First-principles data

When orthorhombic Cs2NiTe2 (space group Immm) is calculated with r2SCAN+rVV10, the ΔH_f is -0.8 eV/atom.

When YUAs2 (space group Fd-3m) is calculated with r²SCAN, the mass per unit volume is 7.87 g/cc, the energy above the convex hull of competing phases is 8 meV atom⁻¹, the cohesive energy of the solid is 5.34 eV/atom and the N(E_F) is 0.49 per eV per atom.

We ran GGA-PBE on rhombohedral AgYS2 (space group R-3m) and found that its mass per unit volume is 3.97 g/cc, its energy above the convex hull of competing phases is 12 meV atom⁻¹ and its cohesive energy of the solid is 4.55 eV/atom.

When tetragonal Zr2Pt2GaSb (space group I-42d) (treated as non-magnetic) is calculated with r2SCAN+D3, the ΔH_f is -1.1 eV/atom.

When tetragonal Ta4SiB (space group P4/mcc) is calculated with r²SCAN, the mass per unit volume is 14.29 g/cc, the energy above the convex hull of competing phases is 13 meV atom⁻¹, the cohesive energy of the solid is 7.75 eV/atom and the N(E_F) is 0.34 per eV per atom.

When orthorhombic Cs4CuNi3O8 (space group Amm2) is calculated with r²SCAN, the ΔH_f is -1.3 eV/atom.

When ScNi5 (space group F-43m) is calculated with r²SCAN, the maximum local moment m_max is 0.86 μ_B, the magnetic polarization J is 0.36 T, the Fermi-level spin polarization magnitude is 79 % and the ferromagnetic stabilization energy relative to the lowest competing magnetic order is 16 meV per magnetic atom.

We ran HSE on AcPTe (space group P21/m) and found that its mean atomic volume is 31 Å^3/atom.

Experimentally, InP (F-43m) has a volume of 25.27 Å³/atom (diffraction). When zinc-blende InP (space group F-43m) is calculated with HSEsol, the mean atomic volume is 25 Å^3/atom.

We ran r²SCAN on tetragonal ThFe4P2 (space group P4_2/mnm) and found that its mean atomic volume is 14 Å^3/atom.

We ran rev-vdW-DF2 on tetragonal AuICl (space group I-42d) and found that its calculated electronic band gap is 0.5 eV.

When tetragonal Cs2IrH5 (space group P4/mmm) is calculated with r²SCAN, the mass per unit volume is 4.79 g/cc and the cohesive energy of the solid is 2.83 eV/atom.

We ran r²SCAN on TlRaLaCuO5 (space group P21) and found that its maximum local moment m_max is 0.50 μ_B, its magnetic polarization J is 0.00 T and its ferromagnetic stabilization energy relative to the lowest competing magnetic order is -80.8 meV per magnetic atom.

We ran r²SCAN on hexagonal Gd6AuBi2 (space group P-62m) and found that its total magnetic moment per atom is 5.3 Bohr magnetons per atom.

Measurements on Li2ZnSi (P-3m1) find a volume of 16.06 Å³/atom (diffraction). When hexagonal Li2ZnSi (space group P6_3/mmc) is calculated with GGA-PBE, the mean atomic volume is 16 Å^3/atom.

When tetragonal FrRaBiThO6 (space group P4_2/mmc) is calculated with HSE, the calculated lowest direct bandgap is 2.98 eV.